Calculated properties

At the r2SCAN+rVV10 level, CaZn7S5Se3 (P3m1) shows a calculated smallest direct gap of 1.834 eV.
According to GW (G₀W₀@r2SCAN), ZnCaP (C2/m, #12) has a calculated smallest direct gap of 1.575 eV.
At the MGGAC level, solid hydrogen peroxide (HO) (P41212) shows a calculated smallest direct gap of 6.045 eV.
According to HISS+SOC, PdY₂N₂ (I4/mmm, #139) (remark: doubtful) has a calculated smallest direct gap of 0.610 eV.
At the GLLB-SC level, RbLiGa2S4 (I-4) (+2% biaxial strain in the (100) plane) shows a calculated smallest direct gap of 4.333 eV.
According to TASK, Ga₂SrBa₂O₆ (C2/m, #12) has a calculated smallest direct gap of 4.234 eV.
According to r2SCANh+SOC, Na₂SiGeH₆ (Pm, #6) has a calculated smallest direct gap of 3.309 eV.
According to PBEsol+D3, RbNaZn2Sb2 (P-3m1) (on the lattice of RbNaZn2As2) has a calculated smallest direct gap of 0.674 eV.
According to HISS, Zn₃Cd₄S₅Te₂ (R3m, #160) (at 3 GPa) has a calculated smallest direct gap of 0.787 eV.
According to HSEsol, ZnCd₆Se₃Te₄ (R3m, #160) has a calculated smallest direct gap of 1.013 eV and a hole mass (harmonic mean over directions) of 0.286 m_e.
According to r2SCAN0, NbLaSe₄ (I4₁/a, #88) has a calculated smallest direct gap of 2.402 eV.
At the DFT-PBEsol level, Mg₄Se₃O (P4̄3m, #215) (on the lattice of Mg4Te3O) shows a calculated smallest direct gap of 0.815 eV.
According to DFT-HSE06, SnCdSb₂ (I4̄2d, #122) has a calculated smallest direct gap of 0.190 eV.
At the DFT-PBEsol level, Cu₂BeSiS₄ (I4̄2m, #121) shows a calculated smallest direct gap of 1.543 eV.
At the DSH level, 2H β-gallium selenide (at 1 GPa) shows a calculated smallest direct gap of 2.255 eV. In experiments on GaSe (P63/mmc) at ambient pressure, the smallest direct gap is 1.97 eV (powder, diffuse reflectance).
At the DD-r2SCANH level, SrAg2Se2 (P-3m1) shows a calculated smallest direct gap of 1.794 eV.